Computed values

- rhombohedral GaAgS2 [#166]: MS-PBEl cell volume per atom 20.8 Å³/atom; vs measured: GaAgS2 (I-42d): volume = 21.15 Å³/atom (diffraction)
- orthorhombic WAs [#62]: r2SCAN meta-GGA cell volume per atom 16.3 Å³/atom